Simulation summary

With evGW@r2SCAN, we obtain for C4H9PO4Se (Pc) (at 2 GPa) a computed electronic band gap of 7.10 eV.

Calculations on HMnOF (Cmc21) with GW (G₀W₀@r2SCAN) yield a computed electronic band gap of 4.54 eV.

Calculations on TiSiGe (Fdd2) (+3% uniaxial strain along [100], other dimensions held) with LAK yield a computed electronic band gap of 0.00 eV.

With HSE12s, we obtain for Mo5Cu (C2/m) a computed electronic band gap of 0.00 eV.

Calculations on Fe3Mn2PdNi6 (Pmm2) with HSE06 (remark: doubtful: the cell isn't fully relaxed) yield a computed electronic band gap of 0.00 eV.

With HSE06, we obtain for SnWS4 (P-4m2) a computed electronic band gap of 0.00 eV.

With LDA (VWN), we obtain for Pb2SeS (P4/mmm) (+1.5% shear strain between [001] and [110]) a computed electronic band gap of 0.16 eV. Measurements on unstrained PbS0.5Se0.5 (alloy, Fm-3m) find a band gap of 0.33 eV (300 K).

Calculations on ordered K0.5Na0.5CuS (Cm) (Cm order with 64% unlike pairs) with PBEsol (remark: doubtful: it relaxed to a cell whose proportions differ from the given one's by over 8%) yield a computed electronic band gap of 0.27 eV.

Calculations on C12H7NO3 (P-1) (at 1 GPa) with LDA yield a computed electronic band gap of 1.89 eV.

With rev-vdW-DF2, we obtain for C2N2 (Pbca) (+1% biaxial strain in the (001) plane) a computed electronic band gap of 4.44 eV.

With sX-LDA, we obtain for Ga6NP4As (P3m1) (at 7.5 GPa) a computed electronic band gap of 0.00 eV.

Calculations on hexagonal delafossite ScCuO2 (-0.75% uniaxial strain along [0001]) with HSE06 yield a computed electronic band gap of 3.71 eV. Measurements on unstrained ScCuO2 (phase not stated) find an optical gap of 3.3 eV.

Calculations on NaLiZnTe2 (P3m1) with LDA yield a computed electronic band gap of 0.69 eV.

Calculations on ordered In0.75Al0.25P0.5Sb0.5 (Fmm2) with HSEsol yield a computed electronic band gap of 0.62 eV.

Calculations on In3VO7 (R3m) (+2% biaxial strain in the (0001) plane, other dimensions held) with HSE06 yield a computed electronic band gap of 4.02 eV.

Calculations on Sc2SbSe (R-3m) (-3.6% biaxial strain in the (11-20) plane) with HSE06 yield a computed electronic band gap of 0.00 eV.

Calculations on MgCd2Zn3S6 (P3m1) with GLLB-SC yield a computed electronic band gap of 2.79 eV.

Calculations on ordered ZnSnP1.5Sb0.5 (C2) with r2SCAN0 yield a computed electronic band gap of 1.81 eV.

Calculations on Hf4SnC3 (P63/mmc) with TASK yield a computed electronic band gap of 0.00 eV.

With r2SCANh, we obtain for Tl2CaMn2Te4 (C2/m) a computed electronic band gap of 2.06 eV.

With r2SCAN, we obtain for Ag5NO4Se (P4/nmm) a computed electronic band gap of 0.25 eV.

With HSE06, we obtain for TaGa2O4 (Imma) (on the lattice of VGa2O4) a computed electronic band gap of 0.00 eV.

With HSE12, we obtain for PbCd4Se5 (Imm2) a computed electronic band gap of 2.15 eV.

With SCC-DFTB+LJ (tight binding), we obtain for C20H20S2 (P-1) (at 1 GPa) a computed electronic band gap of 2.76 eV.

With TM, we obtain for InAu2Sb (Pm) a computed electronic band gap of 0.00 eV.

With HSE06, we obtain for ZrSnSe2Te2 (P-3m1) (on the lattice of ZrPtSe2Te2) a computed electronic band gap of 0.00 eV.

Calculations on BaZrTi2O7 (C2) with DSH yield a computed electronic band gap of 6.89 eV.

Calculations on CaMgIn2Al (I-4m2) with HSE06 yield a computed electronic band gap of 0.00 eV.

With HSE06, we obtain for Na3CrH6 (C2/m) (-1% biaxial strain in the (001) plane) a computed electronic band gap of 4.47 eV.

With HSE06, we obtain for high-temperature cubic Ni3Sn a computed electronic band gap of 0.00 eV. In experiments on Ni3Sn (P63/mmc), the band gap is 0 eV (metallic, no gap).

Calculations on Ag2PdO2 (Immm) (+2% biaxial strain in the (010) plane) with PBEsol yield a computed electronic band gap of 0.00 eV.

Calculations on V4Mo3Ru2 (P-3m1) with LDA yield a computed electronic band gap of 0.00 eV.